Q: What does PBE give for SiSb2O7 in P63/m?
A: The elastic constant C33 is 109.6 GPa, the elastic constant C44 is 19.32 GPa and the longitudinal acoustic velocity (polycrystalline average) is 4.181 km/s.

Task: estimate the PBEsol result for ordered GaP0.5As0.5 in P3m1.
Answer: elastic constant C33 171.0 GPa, elastic constant C44 38.13 GPa, isotropic Poisson ratio (VRH) 0.245, empirically predicted hardness HV 7.137 GPa, longitudinal acoustic velocity (polycrystalline average) 5.411 km/s and vt (polycrystal) 3.146 km/s

Task: estimate the r²SCAN result for GeSi2C3 in P6_3mc (on the lattice of SnSi2C3).
Answer: elastic constant C33 377.0 GPa, elastic constant C44 140.2 GPa, isotropic Poisson ratio (VRH) 0.064, longitudinal acoustic velocity (polycrystalline average) 9.545 km/s, vt (polycrystal) 6.515 km/s and elastic Debye temperature θD 919.1 K

Q: What does PBEsol give for Ta2NbGe3 in P-3m1?
A: The elastic constant C33 is 202.7 GPa, the elastic constant C44 is 129.7 GPa, the isotropic Poisson ratio (VRH) is 0.317, the longitudinal acoustic velocity (polycrystalline average) is 4.879 km/s, the vt (polycrystal) is 2.528 km/s and the elastic Debye temperature θD is 324.1 K.

Q: What does PBE give for TaN in P-6m2 (on the lattice of VN)?
A: The elastic constant C33 is 1667 GPa and the elastic constant C44 is 503.1 GPa.

Task: estimate the r²SCAN result for rutile WO2.
Answer: elastic constant C33 550.1 GPa, elastic constant C44 160.9 GPa and isotropic Poisson ratio (VRH) 0.279

Q: What does PBE give for GaAl3O6 in R-3?
A: The elastic constant C33 is 313.3 GPa, the elastic constant C44 is 79.32 GPa, the isotropic Poisson ratio (VRH) is 0.245, the longitudinal acoustic velocity (polycrystalline average) is 8.787 km/s, the vt (polycrystal) is 5.105 km/s and the elastic Debye temperature θD is 793.7 K.

Q: What does PBEsol give for CSi5 in P3m1?
A: The elastic constant C33 is 266.4 GPa, the elastic constant C44 is 55.29 GPa, the isotropic Poisson ratio (VRH) is 0.265, the empirically predicted hardness HV is 8.593 GPa, the longitudinal acoustic velocity (polycrystalline average) is 8.361 km/s and the vt (polycrystal) is 4.726 km/s.

Task: estimate the r²SCAN result for NbN in I4_1md.
Answer: elastic constant C33 646.0 GPa, elastic constant C44 221.0 GPa, isotropic Poisson ratio (VRH) 0.203, longitudinal acoustic velocity (polycrystalline average) 8.975 km/s, vt (polycrystal) 5.476 km/s and elastic Debye temperature θD 812.9 K
Experimentally, NbN (hexagonal epsilon-NbN, P63/mmc) has a Poisson's ratio of 0.272 (ceramic, 300 K, ultrasonic interferometry), a longitudinal speed of sound of 8.77 km/s (ceramic, 300 K, ultrasonic interferometry) and a transverse speed of sound of 4.91 km/s (ceramic, 300 K, ultrasonic interferometry). Experimentally, NbN (phase not stated) has a Debye temperature of 309 K.

Q: What does r2SCAN+rVV10+SOC give for In2LaN3 in P-3m1?
A: The elastic constant C33 is 285.2 GPa and the elastic constant C44 is 67.36 GPa.

Q: What does r2SCAN+rVV10 give for Al3P2As in P3m1?
A: The elastic constant C33 is 173.2 GPa, the elastic constant C44 is 43.43 GPa, the isotropic Poisson ratio (VRH) is 0.262, the empirically predicted hardness HV is 7.450 GPa, the longitudinal acoustic velocity (polycrystalline average) is 7.328 km/s and the vt (polycrystal) is 4.160 km/s.

Task: estimate the GFN1-xTB (tight binding) result for ordered Si0.5Ge0.5 in P3m1.
Answer: elastic constant C33 151.0 GPa and elastic constant C44 29.59 GPa

Task: estimate the LDA result for InAs in P6_3mc (on the lattice of InP).
Answer: elastic constant C33 156.1 GPa, elastic constant C44 20.14 GPa, isotropic Poisson ratio (VRH) 0.382, longitudinal acoustic velocity (polycrystalline average) 4.477 km/s, vt (polycrystal) 1.955 km/s and elastic Debye temperature θD 225.4 K
Experiment gives unstrained InAs (F-43m) a Poisson's ratio of 0.3, a longitudinal speed of sound of 4.35 km/s, a transverse speed of sound of 2.35 km/s and a Debye temperature of 262 K.

Q: What does r2SCAN+rVV10 give for Be3ZnO4 in I-42m?
A: The elastic constant C33 is 277.1 GPa, the elastic constant C44 is 156.8 GPa, the isotropic Poisson ratio (VRH) is 0.264, the longitudinal acoustic velocity (polycrystalline average) is 9.317 km/s, the vt (polycrystal) is 5.274 km/s and the elastic Debye temperature θD is 877.7 K.

Q: What does LDA give for AlBNAs in P-6m2 (on the lattice of AlBNP)?
A: The elastic constant C33 is 45.39 GPa and the elastic constant C44 is 2.42 GPa.

Q: What does LDA give for GaAl2Sb3 in P3m1?
A: The elastic constant C33 is 112.0 GPa, the elastic constant C44 is 29.25 GPa, the isotropic Poisson ratio (VRH) is 0.255, the empirically predicted hardness HV is 4.983 GPa, the longitudinal acoustic velocity (polycrystalline average) is 4.574 km/s and the vt (polycrystal) is 2.622 km/s.

Q: What does LDA give for HfSSe in P3m1?
A: The elastic constant C33 is 54.90 GPa and the elastic constant C44 is 15.32 GPa.

Task: estimate the LDA result for beta-InSe.
Answer: elastic constant C33 36.68 GPa, elastic constant C44 8.00 GPa and isotropic Poisson ratio (VRH) 0.284

Q: What does LDA give for ordered NaTa0.5Nb0.5O3 in R3?
A: The elastic constant C33 is 236.8 GPa, the elastic constant C44 is 65.12 GPa, the isotropic Poisson ratio (VRH) is 0.280, the longitudinal acoustic velocity (polycrystalline average) is 6.419 km/s, the vt (polycrystal) is 3.549 km/s and the elastic Debye temperature θD is 521.1 K.

Task: estimate the PBE result for Zn3SeTe2 in P3m1.
Answer: elastic constant C33 90.08 GPa, elastic constant C44 20.74 GPa, isotropic Poisson ratio (VRH) 0.285, longitudinal acoustic velocity (polycrystalline average) 3.841 km/s, vt (polycrystal) 2.106 km/s and elastic Debye temperature θD 231.5 K

Task: estimate the PBEsol result for YNaF4 in R-3m.
Answer: elastic constant C33 68.07 GPa, elastic constant C44 27.37 GPa, isotropic Poisson ratio (VRH) 0.251, longitudinal acoustic velocity (polycrystalline average) 5.105 km/s, vt (polycrystal) 2.942 km/s and elastic Debye temperature θD 406.1 K

Task: estimate the LDA result for SnGe2Te3 in P3m1.
Answer: elastic constant C33 51.43 GPa, elastic constant C44 39.90 GPa, isotropic Poisson ratio (VRH) 0.207, longitudinal acoustic velocity (polycrystalline average) 3.588 km/s, vt (polycrystal) 2.180 km/s and elastic Debye temperature θD 237.1 K

Task: estimate the PBEsol result for KSnP in P63mc (on the lattice of KSnAs).
Answer: elastic constant C33 33.78 GPa, elastic constant C44 13.38 GPa, isotropic Poisson ratio (VRH) 0.203, longitudinal acoustic velocity (polycrystalline average) 3.550 km/s, vt (polycrystal) 2.167 km/s and elastic Debye temperature θD 226.9 K

Task: estimate the PW91 result for wurtzite InP in P63mc.
Answer: elastic constant C33 120.2 GPa and elastic constant C44 26.21 GPa